Computed values

At the MACE-MPA-0 (machine-learned potential) level, Ni3PtSiGe3 (Pm) shows an E_form of -0.38 eV/atom.
According to PBEsol, Nb2Ta2AsP3 (Cm) (-2.4% biaxial strain in the (010) plane) (remark: doubtful) has a D(E) averaged from about 0.2 eV below to about 0.2 eV above EF of 0.118 states/eV per atom.
According to rVV10, CdB2ZrO6 (R-3) (-1% biaxial strain in the (0001) plane) has an electron band mass of 0.65 m_e.
At the PET-OMat-S (machine-learned potential) level, Co3Ni5Ge2Si2 (P3m1) shows a mean atomic volume of 11.3 Å^3/atom.
At the PBEsol level, AlIn3P3As (P3m1) (+1.5% uniaxial strain along [0001]) shows an electron band mass of 0.06 m_e.
At the WC level, CoCu (P63/mmc) shows a D(E) averaged from about 0.2 eV below to about 0.2 eV above EF of 0.946 states/eV per atom, a mean carrier speed at the Fermi energy of 3.317 10⁵ m/s, a spin polarization near the Fermi level of -63.47 % and a largest atomic spin magnetic moment of 1.605 Bohr magnetons.
At the PBEsol level, AlGa2PAs2 (P3m1) shows a polycrystalline transverse sound velocity of 3.185 km s⁻¹ and a θD from the mean sound velocity of 376.6 K.
According to r2SCAN, Cu4ICl3 (P-43m) (-3% biaxial strain in the (111) plane) has an a-axis lattice constant of 5.484 Å, a ρ_calc of 4.921 g/cm^3, an avg. NN distance rNN of 2.333 Å and an εzz (z normal to the (111) plane) of 3.382 %.
At the r2SCAN level, MoW2GeSi5 (Cm) shows a D(E) averaged from about 0.2 eV below to about 0.2 eV above EF of 0.081 states/eV per atom.
According to PBE0@PBE, Ga3PAs2 (P3m1) (+0.5% biaxial strain in the (0001) plane) has a calculated minimum vertical band gap of 1.902 eV.
According to HSE06, ScN (P63mc) (on the lattice of InN) has a calculated minimum vertical band gap of 4.170 eV. Experiment gives unstrained ScN (rock-salt, Fm-3m) a smallest direct gap of 2.1 eV.
At the GW (G0W0@PBE) level, oldhamite (calcium sulfide) shows a calculated minimum vertical band gap of 5.066 eV. Experiment gives CaS (Fm-3m) a smallest direct gap of 5.3 eV.
According to PBEsol, Hf2PbBaO6 (P4/mmm) (+1.6% biaxial strain in the (001) plane, other dimensions held) has an avg. NN distance rNN of 2.250 Å, a shortest O–X distance (X in the first shell) of 2.042 Å and a maximum first-shell O–neighbour separation r_max of 2.099 Å.
According to HSE06, Ba3SrMn4O12 (P-3m1) (remark: not the ground state) has a calculated E_gap of 2.19 eV.
At the PBE+D3(BJ) level, SnCaLi2O4 (P-3m1) (remark: doubtful) shows a D(E) averaged from about 0.2 eV below to about 0.2 eV above EF of 0.154 states/eV per atom.
At the MACE-MPA-0 (machine-learned potential) level, FeRuTe4 (P2/m) shows a mean atomic volume of 22.5 Å^3/atom.
At the r2SCAN level, BaSr2MnF10 (Cmcm) shows a net spin moment of 0.21 μB per atom.
According to PBE+D3(BJ), Bi2Sb4SeTe8 (Cm) (+3% biaxial strain in the (100) plane) has a mean atomic volume of 32.5 Å^3/atom.
According to Tersoff (force field), SiGe (P-3m1) (-4.5% uniaxial strain along [0001], other dimensions held) (remark: without LO-TO splitting) has a highest-frequency Γ mode without LO–TO splitting of 550 cm^-1. Experiment gives Si0.5Ge0.5 (diamond-type random alloy, Fd-3m) a highest zone-centre phonon of 490 cm⁻¹ (film, 300 K, Raman scattering).
According to HSE06@PBE, SnHfZn2O6 (R3) has a calculated minimum vertical band gap of 4.567 eV.
At the PBE level, cubic perovskite Rh3YB shows a D(E) averaged from about 0.2 eV below to about 0.2 eV above EF of 0.721 states/eV per atom.
At the PBE+D3(BJ) level, luzonite-type GaIn3As4 (P-43m) (-4.5% uniaxial strain along [110]) shows a calculated E_gap of 0.00 eV. As measured, unstrained In0.75Ga0.25As (alloy, F-43m) has a band gap of 0.57 eV (12 K, band-to-band photoluminescence peak).
At the PBE level, Cu3Ni (R-3m) (-0.5% biaxial strain in the (0001) plane) shows a mean atomic volume of 11.5 Å^3/atom.
At the revPBE level, Hf3Ti2Ga3 (P63/mcm) (+1.2% biaxial strain in the (0001) plane) (remark: doubtful: the average over energy may be far from the value at the Fermi level itself, and can even change the other way) shows a D(E) averaged from about 0.4 eV below to about 0.4 eV above EF of 0.899 states/eV per atom.